First-principles data

| Compound | Space group | Functional | Calculated electronic band gap [eV] | lab value |
|---|---|---|---|---|
| MoSe2 | P-6m2 | DD-RSH-CAM | 1.86 | MoSe2 (P-6m2): optical gap 1.54 eV (film, 1 layer, room-temperature photoluminescence) |